DFT results

trigonal ordered Cd<sub>0.5</sub>Zn<sub>0.5</sub>S<sub>0.875</sub>Se<sub>0.125</sub> (space group P3m1) by r2SCAN+D4+SOC => heat of formation -0.9 eV/atom
tetragonal PdAuIn<sub>2</sub> (space group P4/mmm), at p = 15 GPa by vdW-DF3-opt2 => DOS near E<sub>F</sub> (about ±0.2 eV) 0.236 states/eV per atom, mean carrier speed at the Fermi energy 11.52 10⁵ m/s
tetragonal Ba<sub>2</sub>InO<sub>3</sub>F (space group P4/nmm), +2% equibiaxial strain in (001), other strain components zero by GW (G0W0@HSE06) => theoretical smallest valence-to-conduction band gap at the same k-point 4.755 eV
CdI2-type SiS<sub>2</sub> (space group P-3m1), at p = 1.5 GPa by DFT (LDA) => cell volume per atom 17 Å³/atom [observed: SiS2 (I-42d) at ambient pressure: volume 21.34 Å³/atom (diffraction)]
rhombohedral Mg<sub>2</sub>CdHg<sub>4</sub>Te<sub>7</sub> (space group R3m) by DFT-PBEsol => lowest optical phonon frequency at Γ (imaginary shown as negative) 12.99 cm-1
monoclinic VMoWS<sub>4</sub> (space group Cm) by MACE-MPA-0 (machine-learned potential) (remark: not the ground state) => cell volume per atom 16 Å³/atom
tetragonal Ta<sub>4</sub>GaSi (space group I422) by MS2 (remark: doubtful: it includes the strain energy of another functional's geometry) => heat of formation -0.4 eV/atom
hexagonal Sr<sub>2</sub>NiCuSb<sub>2</sub> (space group P-6m2) by hybrid DFT (HSE06) (remark: without LO-TO splitting) => highest-frequency Γ mode without LO–TO splitting 202 cm-1
orthorhombic ordered Cd<sub>0.125</sub>Zn<sub>0.875</sub>Se<sub>0.25</sub>Te<sub>0.75</sub> (space group Pmm2), (010) in-plane biaxial strain of +0.8% by DFT-PBEsol (remark: doubtful) => static relative permittivity 12
V2TaSn (space group Cmcm), on the lattice of Ti2TaSn by hybrid DFT (HSE06) => theoretical band gap 0.0 eV
CsSnH (space group Ama2), +1.5% shear strain between [010] and [100] by DFT (LDA) => lowest optical phonon frequency at Γ (imaginary shown as negative) 44.50 cm-1
Ga4AlN5 (space group R3m) by PBEsol0 => cell volume per atom 11 Å³/atom
trigonal Ga<sub>3</sub>PSb<sub>2</sub> (space group P3m1), applied [0001]–[11-20] shear of +4.5% by hybrid DFT (HSE06) => strain energy 5.742 meV/atom, τ 1.572 GPa
monoclinic BaAs (space group C2/m) by SG4 => heat of formation -1.0 eV/atom
orthorhombic Cu<sub>2</sub>SiS<sub>3</sub> (space group Cmc2<sub>1</sub>), -1% uniaxial deformation along [100] by B3LYP => theoretical band gap 2.7 eV [observed: unstrained Cu2SiS3 (phase not stated): band gap 2.56 eV]
SnWSSe3 (space group P3m1), on the lattice of TiWSSe3 by DFT-PBEsol => DOS near E<sub>F</sub> (about ±0.2 eV) 0.248 states/eV per atom